Simulation summary

Ba2ErSbO6 in Fm-3m
functional: DFT-HSE06
remark: 4f levels left out
theoretical band gap: 5.67 eV

CuPdS₂ in Pmna
functional: DFT-HSE06
theoretical band gap: 0.00 eV

Cl₅Cs₂Ni in P4/mmm
functional: r2SCANh
theoretical band gap: 1.61 eV

F₂KNb₄O₄ in P4/mmm
functional: DFT-r2SCAN
theoretical band gap: 0.00 eV

AsNaS₂ in P2₁/c
functional: DFT-HSE06
theoretical band gap: 2.07 eV
lab value: band gap = 2.23 eV

Ge₂IrLa in Cmcm
functional: DFT-r2SCAN
theoretical band gap: 0.00 eV

Cs2MnTe2 in Ibam
functional: DFT-HSE06
theoretical band gap: 3.16 eV

Rb₂WO₄ (rubidium tungstate) in C2/m
functional: DFT-HSE06
theoretical band gap: 6.17 eV

InMo4O6 in P4/mbm
functional: DFT-HSE06
theoretical band gap: 0.00 eV

GeInTe₃ in P-31m
functional: DFT-HSE06
theoretical band gap: 1.11 eV

BaMn₂Nd₂O₇ in I4/mmm
functional: DFT-r2SCAN
remark: 4f levels left out
theoretical band gap: 0.00 eV

Al₂S₃ (aluminium sulphide) in R-3c
functional: DFT-HSE06
theoretical band gap: 3.37 eV
lab value: Al2S3 (α, P61): band gap = 4.1 eV (300 K)

MnO₂₀Ru₄Sr₁₀ in I4/mmm
functional: DFT-HSE06
theoretical band gap: 0.00 eV

BiRuTe in P2₁/c
functional: DFT-HSE06
theoretical band gap: 0.83 eV

Mg₃MnTe₄ in P-3m1
functional: r2SCANh
theoretical band gap: 2.29 eV

Ga₅La₃O₁₄Sn in P3
functional: DFT-r2SCAN
theoretical band gap: 4.12 eV
lab value: Ga5La3O14Sn (langasite family, P321): band gap = 4.6 eV

Ag₃FeO₈V₂ in C2/c
functional: DFT-HSE06
theoretical band gap: 2.84 eV

CsInI2 in P21/c
functional: DFT-HSE06
theoretical band gap: 2.42 eV

Li₂S₃Si in Cmc2₁, start: r²SCAN
functional: GW (G0W0@r2SCAN)
theoretical band gap: 5.14 eV

HgIn2Te2 in R-3m
functional: r2SCAN+rVV10
theoretical band gap: 0.15 eV

CsZnPO₄ (caesium zinc phosphate) in Pna2₁
functional: TASK
theoretical band gap: 6.57 eV

CdSe₄Zn₃ in P-43m
functional: DFT-HSE06
theoretical band gap: 2.04 eV
lab value: CdSe4Zn3 (alloy, F-43m): band gap = 2.46 eV (film, 15 K, photoluminescence)

Se₃SiTl₂ in P-1
functional: DFT-HSE06
theoretical band gap: 2.05 eV
lab value: Se3SiTl2 (phase not stated): band gap = 2.1 eV

Al₂C₂N₂ in P-4m2
functional: evGW0
theoretical band gap: 3.35 eV

Ag₂SSnTe₃Zn in Cm
functional: HSE06+D3
theoretical band gap: 0.58 eV

Pt₂Se₃Tl in P-3m1
functional: DFT-HSE06
theoretical band gap: 0.57 eV

Nd₂O₂(CN₂) (neodymium dioxymonocyanamide) in P-3m1
functional: DD-RSH-CAM
remark: 4f levels left out
theoretical band gap: 6.02 eV

Ca₂OP₂Sr₂ in I4/mmm
functional: DD-r2SCANH with spin-orbit coupling
theoretical band gap: 2.25 eV

CrO₅P in P4/n
functional: DFT-HSE06
theoretical band gap: 3.38 eV

Ge₂Hf₂Mo in P4/mbm
functional: DFT-r2SCAN
theoretical band gap: 0.00 eV

MgNiF6 in Fm-3m
functional: DD-RSH-CAM
theoretical band gap: 7.74 eV

Cs₃I₇Sn₂ in I4/mmm
functional: G0W0 with spin-orbit coupling
theoretical band gap: 1.26 eV